Ta6PdRhPt4 intermetallic (#139) was studied in DFT (PBEsol), where its formation enthalpy equals -0.58 eV per atom. Within rev-vdW-DF2, Ca3PdIn3Sn2 intermetallic (#189) (remark: doubtful: it includes the strain energy of another functional's geometry) is found to have a formation enthalpy of -0.59 eV per atom. Within N12, ScPd4Au5 intermetallic (#2) (remark: doubtful: it includes the strain energy of another functional's geometry) is found to have a formation enthalpy of -0.37 eV per atom. copper indium sulfide (#62) was studied in PBEsol+D3 (remark: doubtful: it includes the strain energy of another functional's geometry), where its formation enthalpy equals -0.51 eV per atom. In the lab, CuInS2 (I-42d) shows a formation enthalpy of -222 kJ/mol (give or take 0.034, from 902 to 1,110 K, by Knudsen-cell mass spectrometry). Within DFT (PBEsol), MoIr3 intermetallic (#194) is found to have a formation enthalpy of -0.36 eV per atom. Rh2Ni3 (Immm) was studied in PET-OMat-S (machine-learned potential), where its formation enthalpy equals 0.04 eV per atom. ordered Ba1.5Sr0.5SH2 (#8) was studied in r2SCAN-L, where its formation enthalpy equals -1.30 eV per atom. ordered WSe1.25Te0.75 (#156) was studied in rev-vdW-DF2, where its formation enthalpy equals -0.34 eV per atom. MgPb3S2SeTe (#107) was studied in HSE06 hybrid DFT (remark: doubtful: it includes the strain energy of another functional's geometry), where its formation enthalpy equals -0.66 eV per atom. Within DFT (PBEsol), the strontium lanthanum fluoride SrLaF5 (#15) is found to have a formation enthalpy of -4.04 eV per atom. Within DFT (PBEsol), Fr2WOCl5 (I4mm) is found to have a formation enthalpy of -1.64 eV per atom. ordered HfSe1.75S0.25 (#6) was studied in r2SCAN+D3(BJ), where its formation enthalpy equals -1.59 eV per atom.